At the PBEsol level, tetragonal Pb4HgS3Se2 [I4mm] shows a volume per atom of 25.7 Å³/atom.
At the PBEsol level, rhombohedral Pb3SiO8 [R-3] shows a volume per atom of 11.3 Å³/atom.
At the PBEsol level, orthorhombic BaTl2 [Imma] shows a volume per atom of 32.9 Å³/atom.
According to SevenNet-l3i5 (machine-learned potential), trigonal Hf3VP4 [P3m1] has a volume per atom of 17.0 Å³/atom.
At the HSE12s level, hexagonal ZrNi6Si4 [P-6m2] shows a volume per atom of 11.8 Å³/atom.
At the r2SCAN level, Y2O3 [R-3c] shows a volume per atom of 14.6 Å³/atom. Experiment gives Y2O3 (Ia-3) a volume of 14.91 Å³/atom (diffraction).
According to r2SCAN, orthorhombic ordered CdSe0.2Te0.8 [Imm2] has a volume per atom of 33.9 Å³/atom.
According to HSE06, orthorhombic TiNi2 [Cmcm] (+1% strain applied along the [010] axis) has a volume per atom of 12.1 Å³/atom.
At the LDA level, Ge5SSe3Te [R3m] (+1% biaxial strain in the (0001) plane) shows a volume per atom of 22.4 Å³/atom.
According to r2SCAN, NaRhF6 [R-3] has a volume per atom of 14.0 Å³/atom.
At the optB88-vdW level, rhombohedral Sr2BiCl [R-3m] shows a volume per atom of 34.9 Å³/atom.
At the r2SCAN+D3(BJ) level, H2GaBr5 [P1] shows a volume per atom of 27.4 Å³/atom.
At the PBEsol level, AgAlSiTe4 [I-4] shows a volume per atom of 29.6 Å³/atom.
According to r2SCAN+D4, monoclinic Sr2Cd4AlInSi2 [C2] has a volume per atom of 23.6 Å³/atom.
According to r2SCAN, rhombohedral BaBiO3 [R-3] has a volume per atom of 16.6 Å³/atom. In experiments on it, the volume is 16.52 Å³/atom (diffraction).
According to AM05, rhombohedral Sc2Te3 [R-3c] has a volume per atom of 29.7 Å³/atom. In the lab, Sc2Te3 (Fddd) shows a volume of 29.41 Å³/atom (298 K, diffraction).
At the PBEsol level, trigonal NaLi2AcP2 [P-3m1] shows a volume per atom of 19.7 Å³/atom.
According to MS-B86bl, cubic GaN has a volume per atom of 11.6 Å³/atom. Measurements on GaN (P63mc) find a volume of 11.52 Å³/atom (diffraction).
According to PET-OMAD-S (machine-learned potential), CaIn2Te4 [I4/m] has a volume per atom of 34.7 Å³/atom.
According to r2SCAN, rhombohedral KRhF6 [R-3] has a volume per atom of 14.3 Å³/atom.
According to PBEsol, cubic TaNiSi [F-43m] (at 5 GPa) has a volume per atom of 14.4 Å³/atom.
At the r2SCAN level, tetragonal HfTiNbZn [P4mm] shows a volume per atom of 17.7 Å³/atom.
According to HSE06, cubic ErCu4Zn [F-43m] has a volume per atom of 14.9 Å³/atom.
According to WC, trigonal Ta2Mo2CN [P-3m1] has a volume per atom of 12.9 Å³/atom.
According to PET-OMat-S (machine-learned potential), akimotoite (MgSiO3) [R-3] has a volume per atom of 9.1 Å³/atom. As measured, MgSiO3 (R-3) has a volume of 8.75 Å³/atom (diffraction).
According to SCAN, orthorhombic ordered PbSe0.5Te0.5 [Pmm2] has a volume per atom of 32.2 Å³/atom.
At the HSEsol level, RhPd2Sn [P4/mmm] shows a volume per atom of 15.1 Å³/atom.
According to PBEsol, tetragonal NiPtCu8 [P4/m] (-0.8% (001) biaxial strain) has a volume per atom of 11.6 Å³/atom.
At the HSE06 level, rhombohedral NaBiS2 [R-3m] shows a volume per atom of 23.9 Å³/atom.
According to PBEsol, tetragonal Ti2CuZn [I4/mmm] has a volume per atom of 14.2 Å³/atom.
At the HSE06+D3 level, orthorhombic SiSSe [Ima2] (-1% (010) biaxial strain) shows a volume per atom of 28.0 Å³/atom.
At the r2SCAN+SOC level, tetragonal V4NbSi4 [I4/m] shows a volume per atom of 14.1 Å³/atom.